Q: What does DFT-PBE give for CdZn3O4 (cadmium zinc oxide) in #38?
A: The a is 3.347 Å, the b is 6.748 Å, the unit cell dimension c is 9.554 Å, the crystal density is 5.734 g/cm^3, the mean NN distance is 2.026 Å and the minimum first-shell coordination distance d_min of Zn is 1.974 Å.

Q: What does DFT (LDA) give for SnGaGe2 (tin gallium germanide) in #25 (in the SnSiGe2 lattice) (remark: doubtful: the k-mesh, or the interpolation on it, may be too coarse)?
A: The density of electronic states g(E) within roughly 0.2 eV on either side of the Fermi level is 0.466 states/eV per atom.

Q: What does DFT-PBEsol give for HfTiSi4 (hafnium titanium silicide) in #22?
A: The calculated electronic band gap is 0.00 eV.

Q: What does Stillinger-Weber (force field) give for wurtzite ZnSe in P63mc (+3% biaxial strain in the (0001) plane, other dimensions held) (remark: without LO-TO splitting)?
A: The highest optical phonon frequency at Γ is 320 cm-1.
As measured, unstrained ZnSe (zincblende, F-43m) has a highest zone-centre phonon of 207 cm⁻¹ (Raman scattering).

Q: What does DFT-PBEsol give for NaYF4 (sodium yttrium fluoride) in #166?
A: The crystal density is 3.763 g/cm^3, the mean NN distance is 2.249 Å, the a is 3.895 Å, the unit cell dimension c is 18.93 Å and the mean distance between the yttrium site and the 8 closest atoms is 2.265 Å.
Experimentally, NaYF4 (β, fluorite structure, Fm-3m) has a density of 3.87 g/cm³ (298 K).

Q: What does rev-vdW-DF2 give for Ba2BiTaO6 in Pmm2?
A: The crystal density is 7.154 g/cm^3, the mean NN distance is 2.137 Å, the a is 4.075 Å, the b is 7.990 Å, the unit cell dimension c is 5.422 Å and the mean distance between the barium site and the 6 closest atoms is 2.804 Å.

Q: What does DFT-r2SCAN give for NaAlSi in P4/nmm (+1.5% uniaxial strain along [001])?
A: The wavenumber of the lowest-lying optical phonon at the Brillouin zone centre (negative if imaginary) is 109.9 cm-1.

Q: What does DFT-PBEsol give for a freestanding sheet of TiSnS4 (titanium tin sulfide) (in the TiSnSe4 lattice)?
A: The mean NN distance is 2.486 Å, the thickness between the outermost atoms is 2.779 Å and the mean distance between the sulfur site and the 3 closest atoms is 2.525 Å.

Task: estimate the WC result for Ag2PbO2 in C2/c (-3% uniaxial strain along [100]).
Answer: calculated lowest direct bandgap 1.312 eV

Q: What does DFT-PBE give for In2PAs in #115 (at p = 4 GPa)?
A: The calculated lowest direct bandgap is 0.249 eV.

Task: estimate the DFT-HSE06 result for In2Ga2P3Sb in #38 ((010) biaxial strain, ε = +3%) (remark: doubtful: the step to a band edge, which was taken from another method's bands, may not hold here).
Answer: calculated electronic band gap 0.00 eV

Q: What does PBE+D3(BJ) give for Al3B3N4P2 in Amm2?
A: The harmonic mean of the directional hole effective masses is 0.508 m0.

Q: What does HSEsol give for Bi2AlFeO6 (bismuth aluminum iron oxide) in #146 ([0001] axis strained uniaxially by +1.5%) (remark: not the ground state)?
A: The maximum atom-resolved spin moment is 4.183 μ_B.

Q: What does DFT (LDA) give for Cd2SSe in #24 ((001) biaxial strain, ε = -2%)?
A: The CBM effective mass is 0.06 m0.

Q: What does DFT-PBEsol give for InGa3Al2P2As4 in P1 (-1% uniaxial strain along [100])?
A: The distance from As to its farthest first-shell neighbor is 2.600 Å and the avg. transverse strain εT is 0.254 %.

Q: What does DFT-PBEsol give for CuZn6O7 (copper zinc oxide) in #160 (remark: doubtful)?
A: The density of electronic states g(E) within roughly 0.4 eV on either side of the Fermi level is 0.210 states/eV per atom.

Task: estimate the DFT-r2SCAN result for TaNbSSe3 in P3m1 (+1.5% biaxial strain in the (0001) plane) (remark: doubtful).
Answer: density of electronic states g(E) within roughly 0.4 eV on either side of the Fermi level 0.668 states/eV per atom

Task: estimate the DFT-PBEsol result for ZnSeO3 in Pbca (+2.25% uniaxial strain along [100], other dimensions held) (remark: doubtful: the k-points may have missed a band edge, or a crossing of bands).
Answer: calculated lowest direct bandgap 4.011 eV

Task: estimate the DFT-PBEsol result for intermetallic MnPdCoPt5 in #25 (in the MnPdCoNi5 lattice).
Answer: mean NN distance 2.459 Å and mean distance between the platinum site and the 12 closest atoms 2.517 Å

Task: estimate the DFT-PBEsol result for InYAl2N4 (indium yttrium aluminum nitride) in #111 ((110) biaxial strain, ε = +1.5%).
Answer: calculated electronic band gap 1.15 eV

Q: What does PBE0 give for zinc-blende InP in F-43m (-0.5% uniaxial strain along [110])?
A: The calculated lowest direct bandgap is 1.993 eV.
Measurements on unstrained InP (F-43m) find a band gap of 1.35 eV (300 K).

Q: What does DFT (LDA) give for ZrTiCo2As2 (zirconium titanium cobalt arsenide) in #115?
A: The calculated electronic band gap is 1.13 eV.

Q: What does DFT (LDA) give for Ga6Al2TeSe7 in P3m1?
A: The calculated electronic band gap is 0.48 eV.

Q: What does DFT-r2SCAN give for HfZrVN3 (hafnium zirconium vanadium nitride) in #156 (+2.25% shear deformation between [11-20] and [0001]) (remark: doubtful)?
A: The density of electronic states g(E) within roughly 0.2 eV on either side of the Fermi level is 0.491 states/eV per atom, the strain energy per atom is 3.269 meV per atom and the tangential stress is 4.311 GPa.

Q: What does rev-vdW-DF2 give for Pt3TeSe5 in #157?
A: The E_form is -0.37 eV atom⁻¹.

Q: What does DFT (LDA) give for InGaAl2P4 (indium gallium aluminum phosphide) in #115?
A: The wavenumber of the lowest-lying optical phonon at the Brillouin zone centre (negative if imaginary) is 67.94 cm-1.

Q: What does PET-OMAD-S (machine-learned potential) give for InGaPAs in #156?
A: The volume is 24.1 Å³/atom.

Task: estimate the SevenNet-0 (machine-learned potential) result for intermetallic RuCoAl2 in #225 (remark: without LO-TO splitting).
Answer: highest optical phonon frequency at Γ 309 cm-1

Q: What does PET-MAD-S 1.6 (machine-learned potential) give for HfSiC2 in #186 ((0001) biaxial strain, ε = -0.8%)?
A: The volume is 13.0 Å³/atom.

Task: estimate the PBE+D3(BJ) result for H2Sb2HfO6 in #164 (at p = 6 GPa).
Answer: crystal density 6.604 g/cm^3, mean NN distance 1.831 Å, minimum first-shell coordination distance d_min of Hf 2.038 Å, distance from Hf to its farthest first-shell neighbor 2.038 Å and volume strain εV -22.45 %

Q: What does DFT-PBE give for half-Heusler NbCoSb in #216?
A: The wavenumber of the lowest-lying optical phonon at the Brillouin zone centre (negative if imaginary) is 186.8 cm-1.

Q: What does DFT-PBE give for a freestanding sheet of InGaS2 (indium gallium sulfide) (in the InGaSe2 lattice)?
A: The valence band maximum below the vacuum level is 6.15 eV.